At the r2SCAN meta-GGA level, vanadium dioxide(R) shows a B0 of 244 GPa. Measurements on VO2 (monoclinic M1, P21/c) find a bulk modulus of 213 GPa (300 K, high-pressure powder XRD). At the PET-OMat-S (machine-learned potential) level, rhombohedral ordered AlP0.4As0.6 (space group R3m, no. 160) shows a B0 of 72 GPa. According to r2SCAN meta-GGA, cubic In3La (space group Pm-3m, no. 221) has a B0 of 55 GPa. According to PET-OMAD-S (machine-learned potential), trigonal ordered Ga0.5In0.5Sb (space group P3m1, no. 156) has a B0 of 44 GPa. According to MACE-MPA-0+D3(BJ) (machine-learned potential), tetragonal scandium tantalate (space group I-4m2, no. 119) has a B0 of 172 GPa. At the MEAM (force field) level, NiAl (space group R-3m) (started as CuPt type) shows a B0 of 137 GPa. In the lab, NiAl (Pm-3m) shows a bulk modulus of 158 GPa. At the Stillinger-Weber (force field) level, trigonal ordered ZnS0.5Se0.5 (space group P3m1, no. 156) shows a B0 of 84 GPa. According to DFT (PBE), cubic gallium arsenide (space group F-43m, no. 216) (using the GaP cell parameters) has a B0 of 107 GPa. When unstrained GaAs (F-43m) is measured, the bulk modulus is 75.5 GPa.